First-principles data

DFT-PBE gives the Sn_Si defect (site 1 of 3) in W3MoSi8 (tungsten molybdenum silicide) (space group No. 12) (1 in 24) a lattice parameter a of 9.161 angstrom, a lattice parameter b of 9.181 angstrom, a c lattice constant of 4.581 angstrom, a mean distance between the dopant and its 10 nearest neighbours of 2.721 angstrom and a change in average atomic volume of 1.952 %.

DFT-PBEsol predicts that PbSn4Se5 (lead tin selenide) (space group No. 139) has a lattice parameter a of 4.226 angstrom, a c lattice constant of 29.90 angstrom, a ρ_calc of 6.696 g/cm3, an avg. NN distance rNN of 2.964 angstrom and a shortest interatomic contact of 2.949 angstrom.

DFT-PBE gives the S_N defect (site 5 of 6) in InGaAl4N6 (indium gallium aluminum nitride) (space group No. 8) (8.33% S) a lattice parameter a of 12.09 angstrom, a lattice parameter b of 3.241 angstrom, a c lattice constant of 7.827 angstrom, a mean distance between the dopant and its 4 nearest neighbours of 2.324 angstrom and a change in average atomic volume of 5.855 %.

PBE+D3(BJ) gives MoWS2Te2 (space group P-6m2) (under -0.75% of biaxial strain in the (0001) plane (on the ordered crystal's own axes)) a lattice parameter a of 3.283 angstrom and a c lattice constant of 13.02 angstrom.

In the lab, MoTe2 (P21/m) shows a = 6.328, b = 3.475, c = 13.861 Å (1T' monoclinic, single crystal, synchrotron XRD, on the paper's own axes). r²SCAN+D3(BJ) gives monoclinic molybdenum ditelluride a lattice parameter a of 6.327 angstrom, a lattice parameter b of 3.501 angstrom, a c lattice constant of 13.94 angstrom and an interaxial angle β in the conventional cell of 92.70 °.

As measured, NiSi3P4 (I-42m) has a = 5.155, c = 10.345 Å (tetragonal famatinite type, 300 K, powder XRD). DFT-PBEsol predicts that NiSi3P4 (space group No. 121) has a lattice parameter a of 5.167 angstrom and a c lattice constant of 10.33 angstrom.

DFT-r2SCAN predicts that Ba substituting for Cs in CsTaTe3 (space group P63/mmc) (1 in 6) (remark: doubtful: the cells may differ in a second way, such as a distortion that only some of them made, so their differences needn't come from the stated change) has a lattice parameter a of 8.109 angstrom, a c lattice constant of 6.399 angstrom, a mean distance between the dopant and its 12 nearest neighbours of 3.926 angstrom and a change in average atomic volume of -2.672 %.

DFT-r2SCAN gives the Sc_Mg defect in C15 MgZn2 (1 in 8) a lattice parameter a of 7.289 angstrom, a mean distance between the dopant and its 16 nearest neighbours of 3.038 angstrom and a change in average atomic volume of 0.651 %.

In the lab, TaN (P63/mmc) shows a = 3.048, c = 4.918 Å (diffraction). In the lab, TaN (phase not stated) shows a density of 14.1 g/cm³ (X-ray density). DFT-PBEsol predicts that tantalum nitride (space group No. 194) has a lattice parameter a of 2.892 angstrom, a c lattice constant of 5.866 angstrom, a ρ_calc of 15.24 g/cm3, an avg. NN distance rNN of 2.222 angstrom and a shortest interatomic contact of 2.222 angstrom.

In experiments on HfSiO4 (tetragonal, I41/amd), the density is 7 g/cm³ (298 K). DFT-PBE predicts that hafnium silicate (space group No. 216) has a lattice parameter a of 8.245 angstrom, a ρ_calc of 3.207 g/cm3, an avg. NN distance rNN of 1.684 angstrom and a mean bond length at the Si site for 4-fold coordination of 1.633 angstrom.

DFT-PBE gives the N_C defect in magnesium acetylide (space group No. 139) (1 in 16) a lattice parameter a of 3.605 angstrom, a c lattice constant of 5.606 angstrom, an average distance from the dopant site to its nearest neighbor of 1.201 angstrom and a change in average atomic volume of -2.610 %.

DFT-PBEsol gives Y2Sc3N5 (yttrium scandium nitride) (space group No. 12) a lattice parameter a of 10.86 angstrom, a lattice parameter b of 3.282 angstrom and a c lattice constant of 8.048 angstrom.

DFT-PBEsol predicts that the Ga_Cd defect (site 1 of 2) in MgCd2ZnO4 (magnesium cadmium zinc oxide) (space group No. 156) (1 in 8) has a lattice parameter a of 3.386 angstrom, a c lattice constant of 11.07 angstrom, a mean distance between the dopant and its 4 nearest neighbours of 1.876 angstrom and a change in average atomic volume of -1.712 %.

DFT-PBEsol gives the P_Si defect (next to 3 Ge and 1 Si) in SiGe (space group No. 9) (5.56% P) a lattice parameter a of 11.74 angstrom, a lattice parameter b of 6.820 angstrom, a c lattice constant of 6.414 angstrom, a mean distance between the dopant and its 4 nearest neighbours of 2.397 angstrom and a change in average atomic volume of -0.090 %.

DFT-r2SCAN predicts that CdAl4O7 (cadmium aluminum oxide) (space group No. 15) has a lattice parameter a of 12.63 angstrom, a lattice parameter b of 8.864 angstrom, a c lattice constant of 5.422 angstrom and an interaxial angle β in the conventional cell of 105.4 °.

DFT-r2SCAN predicts that the Sb_Pt defect in potassium tetrachloroplatinate (space group No. 123) (1 in 4) has a lattice parameter a of 7.163 angstrom, a c lattice constant of 4.059 angstrom, a mean distance between the dopant and its 4 nearest neighbours of 2.653 angstrom and a change in average atomic volume of 2.032 %.

DFT-r2SCAN gives the Mn_Fe defect in rhombohedral bismuth ferrite (space group No. 161) (1 in 6) a lattice parameter a of 5.607 angstrom, a c lattice constant of 13.86 angstrom, a mean distance between the dopant and its 6 nearest neighbours of 2.017 angstrom and a change in average atomic volume of -0.130 %.

r²SCAN+D3(BJ) predicts that the Bi_Se defect (next to 1 Sn and 2 Ti) in TiSnSe4 (titanium tin selenide) (space group No. 10) (1 in 16) has a lattice parameter a of 6.305 angstrom, a lattice parameter b of 3.783 angstrom, a c lattice constant of 6.601 angstrom, a mean distance between the dopant and its 3 nearest neighbours of 2.857 angstrom and a change in average atomic volume of 7.320 %.

DFT-PBEsol predicts that the Fe_Hf defect in BaHfO2S (space group No. 99) (1 in 8) has a lattice parameter a of 3.975 angstrom, a c lattice constant of 5.997 angstrom, a mean distance between the dopant and its 4 nearest neighbours of 1.922 angstrom and a change in average atomic volume of -1.370 %.

DFT-PBEsol predicts that In4As3Sb (space group No. 38) has a lattice parameter a of 4.384 angstrom, a lattice parameter b of 8.777 angstrom and a c lattice constant of 12.40 angstrom.

DFT-PBE predicts that Zn substituting for Ga (next to 3 As and 1 Sb) in Ga2AsSb (space group P3m1) (1 in 18) has a lattice parameter a of 4.207 angstrom, a c lattice constant of 6.981 angstrom, a mean distance between the dopant and its 4 nearest neighbours of 2.561 angstrom and a change in average atomic volume of -0.497 %.

DFT-r2SCAN predicts that B substituting for C in TaMoCN (space group P-6m2) (25% B) has a lattice parameter a of 2.950 angstrom, a c lattice constant of 11.55 angstrom, a mean distance between the dopant and its 6 nearest neighbours of 2.283 angstrom and a change in average atomic volume of 1.191 %.

DFT-PBEsol gives the Se_P defect (site 8 of 8) in In3Al5P8 (indium aluminum phosphide) (space group No. 8) (1 in 16) a lattice parameter a of 26.02 angstrom, a lattice parameter b of 3.985 angstrom, a c lattice constant of 6.915 angstrom, a mean distance between the dopant and its 4 nearest neighbours of 2.578 angstrom and a change in average atomic volume of 0.788 %.

r²SCAN+D3(BJ) gives HfSSe (space group No. 11) a lattice parameter a of 6.087 angstrom, a lattice parameter b of 3.682 angstrom and a c lattice constant of 6.372 angstrom.